{"compound": "titanite-type CaSi2O5", "space_group": "C2/c", "method": "r²SCAN0", "unit cell dimension a [angstrom]": 6.318, "lattice parameter b [angstrom]": 8.346, "c lattice constant [angstrom]": 6.528, "β [°]": 113.36, "experiment": "a = 6.342 Å (single crystal, single-crystal X-ray diffraction at room pressure, on the paper's own axes)"}
{"compound": "monoclinic WO2", "space_group": "P21/c", "method": "B3LYP", "unit cell dimension a [angstrom]": 5.594, "lattice parameter b [angstrom]": 4.947, "c lattice constant [angstrom]": 5.715, "β [°]": 120.85, "experiment": "a = 5.557, b = 4.899 Å (single crystal, 104 K, synchrotron single-crystal X-ray diffraction, on the paper's own axes)"}
{"compound": "Nb3Au", "space_group": "Pm-3n", "method": "hybrid DFT (HSE06)", "unit cell dimension a [angstrom]": 5.207, "experiment": "a = 5.203 Å (A15, arc-melted, annealed in vacuum 1 week at 1400 C)"}
{"compound": "marcasite FeTe2", "method": "r²SCAN-L", "unit cell dimension a [angstrom]": 5.272, "lattice parameter b [angstrom]": 6.268, "c lattice constant [angstrom]": 3.891, "experiment": "a = 5.29, b = 6.27, c = 3.86 Å (on the paper's own axes)"}
{"compound": "TiOBr", "space_group": "Pmmn", "method": "r²SCAN0", "unit cell dimension a [angstrom]": 3.514, "lattice parameter b [angstrom]": 3.763, "c lattice constant [angstrom]": 8.794, "experiment": "a = 3.487, b = 3.787, c = 8.529 Å (diffraction, on the paper's own axes)"}
{"compound": "Heusler Ru2MnGa", "space_group": "Fm-3m, #225", "method": "PBE0", "unit cell dimension a [angstrom]": 5.979, "experiment": "a = 5.992 Å (L21, 298 K)"}
{"compound": "Ti5Si3", "space_group": "P63/mcm, #193", "method": "DFT (r2SCAN)", "unit cell dimension a [angstrom]": 7.447, "c lattice constant [angstrom]": 5.109, "experiment": "a = 7.429 Å (Mn5Si3 type)"}
{"compound": "CuH", "space_group": "P63mc", "method": "OFR2", "unit cell dimension a [angstrom]": 2.816, "c lattice constant [angstrom]": 4.518, "experiment": "a = 2.89, c = 4.61 Å (wurtzite, X-ray and neutron diffraction)"}
{"compound": "Sc2Co", "space_group": "I4/mcm, #140", "method": "rVV10", "unit cell dimension a [angstrom]": 6.298, "c lattice constant [angstrom]": 5.633, "experiment": "a = 6.377, c = 5.618 Å (X-ray diffraction)"}
{"compound": "chalcopyrite ZnSnAs2", "space_group": "I-42d, #122", "method": "LAK", "unit cell dimension a [angstrom]": 5.975, "c lattice constant [angstrom]": 11.985, "experiment": "a = 5.851, c = 11.704 Å (chalcopyrite, 298 K)"}
{"compound": "hexagonal InGaO3", "space_group": "P63/mmc", "method": "vdW-DF2", "unit cell dimension a [angstrom]": 3.421, "c lattice constant [angstrom]": 12.442, "experiment": "a = 3.31, c = 12.039 Å (database record of J. Inorg. Nucl. Chem. 30)"}
{"compound": "CrOCl", "space_group": "Pmmn, #59", "method": "PBE+D3", "unit cell dimension a [angstrom]": 3.162, "lattice parameter b [angstrom]": 3.864, "c lattice constant [angstrom]": 7.787, "experiment": "a = 3.179 Å (on the paper's own axes)"}